Task: estimate the r2SCAN+rVV10 result for MoSi2N4 [P63/mmc, hexagonal].
Answer: formation enthalpy -1.2 eV atom⁻¹

Task: estimate the r2SCAN+rVV10 result for BiLaOSeS [P4/nmm, tetragonal].
Answer: formation enthalpy -1.9 eV atom⁻¹

Q: What does r²SCAN give for BaSrCdF6 [P3m1]?
A: The formation enthalpy is -3.6 eV atom⁻¹.

Q: What does r²SCAN give for Ac2ThNi4 [P6/mmm]?
A: The formation enthalpy is -0.3 eV atom⁻¹.

Q: What does r²SCAN give for RuLaSi3 [I4mm, tetragonal]?
A: The formation enthalpy is -0.7 eV atom⁻¹.

Task: estimate the GGA-PBE result for CrB-type RuTh.
Answer: formation enthalpy -0.5 eV atom⁻¹
When it is measured, the formation enthalpy is -121.8 kJ/mol (orthorhombic, 298 K).

Task: estimate the r2SCAN+rVV10 result for Rh4AcKAs4 [P4/mmm, tetragonal].
Answer: formation enthalpy -0.8 eV atom⁻¹

Q: What does r²SCAN give for Ir3Mn2Re [P4/mmm, tetragonal]?
A: The formation enthalpy is -0.3 eV atom⁻¹.

Q: What does LDA give for tetragonal WSi2 [I4/mmm]?
A: The formation enthalpy is -0.4 eV atom⁻¹.
Experiment gives WSi2 (I4/mmm) a formation enthalpy of -91.8 kJ/mol.

Q: What does r2SCAN+rVV10 give for IrAc [Cmcm, orthorhombic] (nonmagnetic calculation)?
A: The formation enthalpy is -0.6 eV atom⁻¹.

Q: What does r²SCAN give for SnLaBaS [Cmcm, orthorhombic]?
A: The formation enthalpy is -1.7 eV atom⁻¹.

Q: What does r2SCAN+rVV10 give for YHSe [P4/nmm, tetragonal] (nonmagnetic calculation)?
A: The formation enthalpy is -1.6 eV atom⁻¹.

Task: estimate the r²SCAN result for Ir3Ni [Pm-3m, cubic].
Answer: formation enthalpy 0.1 eV atom⁻¹

Task: estimate the r²SCAN result for CaAc2PtGe2 [Pnma] (no spin).
Answer: formation enthalpy -0.9 eV atom⁻¹

Task: estimate the r2SCAN+rVV10 result for potassium zirconate [Cmcm, orthorhombic].
Answer: formation enthalpy -2.7 eV atom⁻¹

Q: What does r2SCAN+rVV10 give for Ta5TiS [P4/nmm, tetragonal]?
A: The formation enthalpy is -0.4 eV atom⁻¹.

Task: estimate the GGA-PBE result for Ba2Ca9Sb6 [P-31m].
Answer: formation enthalpy -0.9 eV atom⁻¹

Q: What does r²SCAN give for OsThSi [Pnma, orthorhombic]?
A: The formation enthalpy is -0.7 eV atom⁻¹.

Task: estimate the r²SCAN result for davemaoite (calcium metasilicate) [Pm-3m, cubic].
Answer: formation enthalpy -3.1 eV atom⁻¹
In experiments on CaSiO3 (triclinic, P-1), the formation enthalpy is -1635 kJ/mol.

Task: estimate the r2SCAN+rVV10 result for K2PtF6 [Pnma].
Answer: formation enthalpy -2.4 eV atom⁻¹
Experiment gives K2PtF6 (P-3m1) a formation enthalpy of -2055 kJ/mol (at 298 K, by solution calorimetry).

Task: estimate the r2SCAN+rVV10 result for Hg4SiSe6 [Cc, monoclinic].
Answer: formation enthalpy -0.3 eV atom⁻¹

Q: What does r2SCAN+rVV10 give for Zr4Te3 [C2/m, monoclinic]?
A: The formation enthalpy is -0.9 eV atom⁻¹.

Q: What does r²SCAN give for GaRuLaGe2 [Imm2, orthorhombic]?
A: The formation enthalpy is -0.6 eV atom⁻¹.

Task: estimate the GGA-PBE result for ZnPd2H2 [I4/mmm, tetragonal].
Answer: formation enthalpy -0.2 eV atom⁻¹

Q: What does r2SCAN+rVV10 give for scandium oxysulfide [P-3m1, trigonal]?
A: The formation enthalpy is -3.4 eV atom⁻¹.
Experimentally, Sc2O2S (hexagonal, P63/mmc) has a formation enthalpy of -1828 kJ/mol (298 K).

Q: What does r²SCAN give for IrCoP [P4/nmm, tetragonal]?
A: The formation enthalpy is -0.4 eV atom⁻¹.

Task: estimate the HSE06+D3 result for KHg2SO3Cl3 [Cmc21, orthorhombic].
Answer: formation enthalpy -1.2 eV atom⁻¹

Q: What does r²SCAN give for rock-salt strontium sulfide?
A: The formation enthalpy is -2.5 eV atom⁻¹.
Experiment gives it a formation enthalpy of -452.7 kJ/mol (cubic, 298 K).

Q: What does r²SCAN give for Zn2P2O7 [Pmn21]?
A: The formation enthalpy is -2.2 eV atom⁻¹.
As measured, Zn2P2O7 (C2/c) has a formation enthalpy of -600 kcal/mol (single crystal, 298.15 K).

Task: estimate the r²SCAN result for Pd5SnP [P4/mmm].
Answer: formation enthalpy -0.6 eV atom⁻¹

Task: estimate the r²SCAN result for AlBe4LiN4 [P-3m1, trigonal].
Answer: formation enthalpy -1.2 eV atom⁻¹

Q: What does r2SCAN+rVV10 give for Ba4Sb2Te [I-42d]?
A: The formation enthalpy is -1.6 eV atom⁻¹.